{"formula": "NpFe2Si2", "sg": "I4/mmm", "case": "+1.5% biaxial strain in the (001) plane", "xc": "GGA-PBEsol", "density of states within about 0.2 eV of the Fermi energy [states/eV per atom]": 2.104, "spin polarization near the Fermi level [%]": 72.19, "largest local magnetic moment (spin contribution) [μ_B]": 3.101, "strain energy [meV atom⁻¹]": 5.766, "mean in-plane stress (negative in compression) [GPa]": 4.479}
{"formula": "TiRhCu2", "sg": "I4/mmm, #139", "case": "-1.5% uniaxial strain parallel to [100]", "xc": "GGA-PBEsol", "density of states within about 0.2 eV of the Fermi energy [states/eV per atom]": 0.403, "Fermi-surface average of vF [10⁵ m/s]": 3.908, "strain energy [meV atom⁻¹]": 1.154, "σ_uniaxial (tensile > 0) [GPa]": -1.800}
{"formula": "W2Ru5Ni", "sg": "Amm2", "case": "+1% biaxial strain in the (001) plane", "xc": "MS-B86bl", "density of states within about 0.2 eV of the Fermi energy [states/eV per atom]": 0.650}
{"formula": "TlNbOBr4", "sg": "C2, #5", "case": "+1.6% equibiaxial strain in (010)", "xc": "HSE", "calculated lowest direct band-gap energy E_dir [eV]": 2.181}
{"formula": "BeZn3Se2Te2", "sg": "Pmm2", "xc": "AM05", "formation enthalpy [eV/atom]": -0.50}
{"formula": "Sr2RuAuZn6", "sg": "C2/m, #12", "xc": "r²SCAN", "ρ_calc [g/cc]": 6.481, "⟨dNN⟩ [Å]": 2.613, "lattice parameter a [Å]": 11.26, "unit-cell edge length b [Å]": 6.624, "cell length c [Å]": 6.984, "β (conventional cell) [deg]": 121.7}
{"formula": "double perovskite LiLa2RuO6", "case": "+1% uniaxial strain parallel to [100]", "xc": "HSE", "largest local magnetic moment (spin contribution) [μ_B]": 2.128, "lab value": "unstrained LiLa2RuO6 (P21/c): ordered moment 2.2 μB (powder, for Ru, neutron diffraction)"}
{"formula": "AuVS2", "sg": "R-3m, #166", "case": "at a pressure of 5 GPa", "xc": "GGA-PBEsol", "atomic volume [Å³ per atom]": 15.5, "lab value": "AuVS2 (P63/mmc) at ambient pressure: volume 16.49 Å³/atom (diffraction)"}
{"formula": "kyanite (Al2SiO5)", "case": "+3% uniaxial strain parallel to [010]", "xc": "GW (G₀W₀@HSE06)", "calculated lowest direct band-gap energy E_dir [eV]": 9.066, "lab value": "unstrained Al2SiO5 (kyanite, P-1): band gap 9.4 eV (300 K, normal-incidence specular reflectance)"}
{"formula": "Bi3RuFe2O9", "sg": "C2/m, #12", "xc": "GGA-PBEsol", "remark": "doubtful", "atomic volume [Å³ per atom]": 11.7}
{"formula": "Sc3GaAl3N7", "sg": "R3m, #160", "case": "-1% uniaxial strain parallel to [1-100]", "xc": "r²SCAN", "strain averaged over the two transverse directions [%]": 0.229}
{"formula": "CaTaN2", "sg": "I41/amd, #141", "xc": "PET-OMAD-S (machine-learned potential)", "G_VRH [GPa]": 121.9, "aggregate Young's modulus Y (VRH) [GPa]": 306.2, "elastic modulus C11 [GPa]": 447.9, "elastic modulus C12 [GPa]": 92.58, "elastic modulus C13 [GPa]": 84.62, "elastic modulus C33 [GPa]": 462.8}
{"formula": "Ti2Nb2CrN5", "sg": "R-3m, #166", "case": "R-3m ordered phase, 29% dissimilar pairs", "xc": "GGA-PBEsol", "lattice parameter a [Å]": 3.007, "cell length c [Å]": 36.77, "ρ_calc [g/cc]": 6.984, "⟨dNN⟩ [Å]": 2.111}
{"formula": "Li2YScTe4", "sg": "P-1, #2", "xc": "r²SCAN", "ρ_calc [g/cc]": 5.018, "⟨dNN⟩ [Å]": 2.957, "lattice parameter a [Å]": 8.470, "unit-cell edge length b [Å]": 8.477, "cell length c [Å]": 8.497}
{"formula": "V2ZrTaW4Si4", "sg": "Amm2, #38", "xc": "r2SCAN+SOC", "formation enthalpy [eV/atom]": -0.35}
{"formula": "NbSe2Cl2", "case": "two-dimensional crystal, ΔL/L0 = +2% along the in-plane direction orthogonal to a shortest lattice vector, other dimensions clamped", "xc": "HSE", "calculated bandgap energy [eV]": 2.11}
{"formula": "Rb2AsSnH", "sg": "P21/m, #11", "xc": "PET-MAD-S 1.6 (machine-learned potential)", "formation enthalpy [eV/atom]": -0.43}
{"formula": "ordered SnSe0.5Te0.5", "case": "two-dimensional crystal, under an in-plane biaxial strain of +2.4%", "xc": "HSE12", "calculated bandgap energy [eV]": 1.24}
{"formula": "Y5CoHg4", "sg": "P4/mmm, #123", "case": "at a pressure of 2 GPa", "xc": "r²SCAN", "remark": "doubtful", "magnetization M [μB/atom]": 0.07}
{"formula": "Sb3Al2P3As2", "sg": "R3m", "xc": "r²SCAN", "atomic volume [Å³ per atom]": 28.4}
{"formula": "Na2CdSnCl6", "sg": "R3, #146", "xc": "HSE", "remark": "doubtful: it includes the strain energy of another functional's geometry", "formation enthalpy [eV/atom]": -1.41}
{"formula": "ErZrCo2", "sg": "Fm-3m, #225", "case": "+1.5% equibiaxial strain in (110)", "xc": "GGA-PBEsol", "magnetization M [μB/atom]": 0.93}
{"formula": "BaCu2Ga5", "sg": "Immm, #71", "xc": "SevenNet-0 (machine-learned potential)", "bulk modulus [GPa]": 60}
{"formula": "TiSi4C5", "sg": "R3m, #160", "case": "-1% uniaxial strain parallel to [1-100]", "xc": "r²SCAN", "CBM effective mass [m_e]": 0.52}
{"formula": "Co2MnNi6", "sg": "C2/m", "xc": "HSE", "calculated bandgap energy [eV]": 0.00}
{"formula": "KGaSiS4", "sg": "I-4, #82", "xc": "SevenNet-l3i5 (machine-learned potential)", "lowest ω_opt(Γ) (< 0 if imaginary) [cm⁻¹]": 68.79}
{"formula": "PbIn2SnO6", "sg": "R-3, #148", "case": "at a pressure of 6 GPa", "xc": "GGA-PBEsol", "calculated bandgap energy [eV]": 1.60}
{"formula": "yttrium niobate", "sg": "I41/amd, #141", "xc": "MGGAC", "CBM effective mass [m_e]": 1.06}
{"formula": "Sn2SiGe5C2", "sg": "Cm", "xc": "GGA-PBEsol", "atomic volume [Å³ per atom]": 19.5}
{"formula": "Zr5Ta", "sg": "P-62m, #189", "xc": "r2SCAN-L", "atomic volume [Å³ per atom]": 22.5}
{"formula": "ZrTaPt8", "sg": "Cmmm, #65", "case": "same cell size and shape as ZrTaAu8", "xc": "r²SCAN", "density of states within about 0.2 eV of the Fermi energy [states/eV per atom]": 1.438}
{"formula": "V3MnGa2C2", "sg": "P-6m2", "xc": "PET-OMat-S (machine-learned potential)", "G_VRH [GPa]": 109.7, "aggregate Young's modulus Y (VRH) [GPa]": 267.4, "highest phonon frequency at q = 0 for the cell used in the calculation [cm⁻¹]": 680.4, "relative energy E_rel (reference: P3m1 ordering) [meV atom⁻¹]": 0.525, "Poisson's ratio νH in the Hill approximation": 0.219, "polycrystalline longitudinal sound velocity [km s⁻¹]": 6.829}